Simulation summary

Within WC, Mn₃AuZn₂ (#65) is found to have a total magnetic moment per atom of 1.6 μB per atom.
SrMnSO₂ (#123) was studied in LDA, where its total magnetic moment per atom equals 0.0 μB per atom.
TiNbO₄ (#115) (at 3 GPa) was studied in GGA-PBEsol, where its total magnetic moment per atom equals 0.2 μB per atom.
NiO (Fm-3m) (+1.2% biaxial strain in the (001) plane) was studied in PBE+U (remark: not the ground state; doubtful), where its total magnetic moment per atom equals 1.0 μB per atom.
Within r²SCAN, Be₃VO₄ (#221) is found to have a total magnetic moment per atom of 0.0 μB per atom.
Within r²SCAN, Nb₂TiVSe₈ (#12) (+1.5% biaxial strain in the (001) plane) is found to have a total magnetic moment per atom of 0.2 μB per atom.
A two-dimensional crystal of ordered VS₁.₅Se₀.₅ (+2% biaxial strain in its plane) was studied in HSEsol, where its total magnetic moment per atom equals 0.3 μB per atom.
Within LDA, Sr₂ZrRuO₆ (#87) is found to have a total magnetic moment per atom of 0.2 μB per atom.
Within PBE+U, PbMnSiO4 (Pnma) is found to have a total magnetic moment per atom of 0.0 μB per atom.
Within rev-vdW-DF2, CsCl-type HfCo is found to have a total magnetic moment per atom of 0.2 μB per atom.
Within GGA-PBEsol, Mn₃Fe₃Sn₂N₂ (#115) (+1.6% biaxial strain in the (100) plane) is found to have a total magnetic moment per atom of 1.2 μB per atom.
Within GGA-PBEsol, FeCoPd₂ (#225) (remark: doubtful) is found to have a total magnetic moment per atom of 1.4 μB per atom.
Within LDA, W3VS7Se (P3m1) is found to have a total magnetic moment per atom of 0.0 μB per atom.
Rb5Mn3O6 (I-42d) was studied in r²SCAN, where its total magnetic moment per atom equals 1.0 μB per atom.
MnPtNi₂ (#25) was studied in GGA-PBE, where its total magnetic moment per atom equals 1.2 μB per atom.
Within GGA-PBE, CoCu2 (I4/mmm) is found to have a total magnetic moment per atom of 0.5 μB per atom.
Within BLYP, Co3Cu (C2/m) is found to have a total magnetic moment per atom of 1.2 μB per atom.
Within PBE+U, Mn₂CoMoO₆ (#146) is found to have a total magnetic moment per atom of 1.3 μB per atom.
Within r²SCAN, Mn₂Co₂N (#123) (-2% biaxial strain in the (110) plane) is found to have a total magnetic moment per atom of 1.9 μB per atom.
Within LAK, TiCoNiAl (P4mm) is found to have a total magnetic moment per atom of 0.3 μB per atom.
Within PBE+U, Sr3Fe2O5 (Immm) is found to have a total magnetic moment per atom of 0.0 μB per atom.
L12 Pt₃Fe (#221) was studied in LDA (remark: not the ground state), where its total magnetic moment per atom equals 1.0 μB per atom. Measurements on Fe0.25Pt0.75 (alloy, Fm-3m) find a saturation moment per atom of 0.94 μB (4.2 K, magnetization).
HgFeAl₄O₈ (#216) was studied in GGA-PBE, where its total magnetic moment per atom equals 0.3 μB per atom.
Sr₂CeWS₆ (#123) was studied in GGA-PBEsol (remark: doubtful), where its total magnetic moment per atom equals 0.1 μB per atom.
Mn₂NiGaN (#123) was studied in LDA, where its total magnetic moment per atom equals 0.6 μB per atom.
Within r²SCAN, FeIrPt₂ (#225) is found to have a total magnetic moment per atom of 0.8 μB per atom.
Within GGA-PBEsol, Mg2Mn3AlS8 (R-3m) is found to have a total magnetic moment per atom of 0.5 μB per atom.
samarium(III) oxide (#164) (on the lattice of Nd2O3) was studied in LDA, where its total magnetic moment per atom equals 2.0 μB per atom.
La₃Mn₅SnO₁₄ (#150) was studied in PBE+U, where its total magnetic moment per atom equals 0.9 μB per atom.
Hg₂Re₂O₇ (#227) was studied in revPBE, where its total magnetic moment per atom equals 0.1 μB per atom.
MgFe₂F₈ (#97) was studied in PBE+U, where its total magnetic moment per atom equals 0.0 μB per atom.
ZnNiC2O6 (R-3) was studied in GGA-PBEsol, where its total magnetic moment per atom equals 0.2 μB per atom.